{"formula": "Si4CN3", "sg": "Cmmm", "xc": "DFT-r2SCAN", "calculated band gap E_g [eV]": 0.00}
{"formula": "CuAu-I-type PtMn", "xc": "HSE03", "max. atomic spin moment m_s [μ_B]": 4.248, "experiment": "ordered moment 4.3 μB (for Mn, neutron diffraction)"}
{"formula": "TaSn₄S₁₀", "sg": "P-3m1, no. 164", "xc": "rev-vdW-DF2", "crystal density [g/cm³]": 4.864, "avg. NN distance r_NN [Å]": 2.566, "cell parameter a [Å]": 3.620, "c lattice constant [Å]": 29.38, "average Ta-site bond length (6 nearest neighbors) [Å]": 2.527}
{"formula": "zinc-blende HgSe", "sg": "F-43m", "case": "+2.4% shear strain between [110] and [001]", "xc": "MACE-MPA-0+D3(BJ) (machine-learned potential)", "strain energy per atom [meV/atom]": 0.964, "shear component of the stress tensor [GPa]": 0.433}
{"formula": "Li₁₀SiP₂Se₁₂", "sg": "P4₂mc, no. 105", "case": "-0.5% uniaxial strain along [100]", "xc": "DFT-HSE06", "calculated minimum direct energy gap [eV]": 2.563, "strain energy per atom [meV/atom]": 0.047, "tension-positive uniaxial stress [GPa]": -0.135}
{"formula": "CrSe", "sg": "I-4m2, no. 119", "xc": "DFT-r2SCAN", "mean atomic volume [Å^3/atom]": 21.5, "experiment": "CrSe (P63/mmc): volume 17.69 Å³/atom (diffraction)"}
{"formula": "Ti3Ga4", "sg": "Immm", "xc": "DFT-r2SCAN", "N(E) within ~0.2 eV of E_F [states/eV per atom]": 0.489}
{"formula": "AgIrS2", "sg": "P-3m1", "case": "on the lattice of NaIrS2", "xc": "DFT-HSE06", "avg. NN distance r_NN [Å]": 2.517, "average Ag-site bond length (8 nearest neighbors) [Å]": 2.949}
{"formula": "ordered KTa₀.₅Nb₀.₅O₃", "sg": "Cm, no. 8", "xc": "DFT-r2SCAN", "cell parameter a [Å]": 5.674, "b [Å]": 5.664, "c lattice constant [Å]": 7.995, "crystal density [g/cm³]": 5.792, "avg. NN distance r_NN [Å]": 2.089, "angle between the a and c axes of the conventional cell [degrees]": 90.08}
{"formula": "RbTl₃I₄", "sg": "Cmmm, no. 65", "xc": "AM05", "formation energy per atom [eV per atom]": -1.05}
{"formula": "purple plague (AuAl₂)", "sg": "Fm-3m, no. 225", "case": "+1.5% shear strain between [001] and [110]", "xc": "DFT-r2SCAN", "R(589 nm) [%]": 53.19, "refractive index at 589 nm": 0.723, "589 nm extinction coefficient": 1.791, "refractive index at 193 nm": 0.919, "193 nm extinction coefficient": 2.029}
{"formula": "Ba₄Sr₃MgGe₄", "sg": "Pm, no. 6", "case": "on the lattice of Ba4Sr3MgSi4", "xc": "MGGAC", "calculated band gap E_g [eV]": 0.56}